Calculated properties

Within DFT (r2SCAN), a (01$\bar{1}$8)-oriented La$_2$Sc$_2$Sb$_3$Te surface [R$\bar{3}$m] is found to have an electron work function of 3.4 eV.
Within linear response in r²SCAN, Rb2BaCu [P-3m1] (spin-orbit: if heavy) is found to have an electron-phonon coupling strength from r²SCAN with any correction for spin-orbit interaction of 0.19.
CdGa30P30S [R3] was studied in r²SCANh, where its computed E$_g$ equals 2.3 eV.
Within DFT (r2SCAN), Sn$_2$As$_5$ [C2/m] is found to have a G of 10 GPa and an elastic modulus of 26 GPa.
CaGa2 [P6/mmm] was studied in DFT (PBEsol), where its formation energy per atom equals -0.5 eV per atom. As measured, CaGa2 (P63/mmc) has a formation enthalpy of -116 kJ/mol (give or take 0.05, at 298 K, by liquid-gallium solution calorimetry).
Y$_2$Pd$_2$O$_5$ [P4$_2$/m] was studied in r²SCAN with the gap of HSE06, with independent particles, where its imaginary refractive index k of the film at 193 nm equals 1.03 and its film n at 193 nm equals 2.32.
Within DFT (r2SCAN), Sc2ZrN3 [P63/mmc] is found to have a net magnetic moment μ of 0.0 Bohr magnetons per atom.
Sr$_5$Ru$_2$O$_9$ [I4/mmm] was studied in DFT (r2SCAN) (remark: the magnetic order is undecided), where its net magnetic moment μ equals 0.0 Bohr magnetons per atom.
Within DFT (r2SCAN), Tl$_5$AlO$_4$ [P2$_1$/c] is found to have a net magnetic moment μ of 0.0 Bohr magnetons per atom.
Sb$_2$O$_2$ClF [P$\bar{1}$] was studied in hybrid DFT (HSE06), where its computed E$_g$ equals 4.0 eV.
Within DFT (r2SCAN), YO [P4/nmm] is found to have a computed E$_g$ of 0.0 eV.
Within r²SCAN, from the optical spectrum, Zr$_2$CN [Fd$\bar{3}$m] is found to have a conduction-electron plasma energy of 6.27 eV.
Within DFT (r2SCAN), DyNiSn [Pnma] is found to have a r2SCAN electron-phonon resistivity at 300 K in the lowest-resistivity direction of 26.66 μΩ cm.
Sc$_3$ZrN$_4$ [Pm$\bar{3}$m] (spin-orbit: if heavy) was studied in phonons alone in r²SCAN, at 300 K, where its phonon-limited electrical resistivity at 300 K (r2SCAN, including any spin-orbit correction) equals 11.75 μΩ cm and its electron λ$_{mfp}$ (300 K, r2SCAN, any SOC correction applied) equals 16.4 nm.
Tl$_2$ReTcS$_4$ [P1] was studied in r²SCAN+rVV10, where its computed smallest valence-to-conduction band separation at the same k-point equals 1.21 eV.
Within anisotropic Eliashberg theory in r²SCAN, Mg$_3$B$_5$C [Cmmm] is found to have a superconducting transition temperature from anisotropic Eliashberg theory in r2SCAN, including any correction for spin-orbit coupling of 25.2 K.
Within DFT (r2SCAN), Ti$_5$CN$_4$ [I4/m] is found to have a G of 203 GPa and an elastic modulus of 494 GPa. Experimentally, Ti5CN4 (alloy, Fm-3m) has a Young's modulus of 451 GPa (298 K, sound velocity).
a (001)-oriented PbSe$_4$ surface [P2$_1$2$_1$2$_1$] was studied in r²SCAN+rVV10, where its surface formation energy equals 0.2 J/m^2.
Cr$_3$Tc$_2$C$_4$ [R3m] (spin-orbit: if heavy) was studied in DFT (r2SCAN), where its r2SCAN square-wire resistivity ρ (w = 8 nm, T = 300 K, any SOC correction included) equals 32.6 μΩ cm.
Within hybrid DFT (HSE06), Al5Sb4P [R3m] is found to have a computed E$_g$ of 0.9 eV.
W$_5$Pd$_2$Si$_{10}$Bi$_2$ [I4/mmm] was studied in Meep, on r²SCAN, where its extinction ratio of the wire grid at 365 nm equals 46.2 dB and its wire-grid transmittance T at λ = 365 nm equals 61 %.
Tl2SiTe3 [P-1] was studied in r²SCAN+rVV10, where its cell volume per atom equals 35 Å3/atom.
Within DFT (r2SCAN), TaWO$_3$F$_3$ [R3m] is found to have a computed E$_g$ of 0.0 eV.
K6MgBr2Cl6 [Fm-3m] was studied in DFT (r2SCAN), where its ε$_{elec}$ from r2SCAN equals 2.24.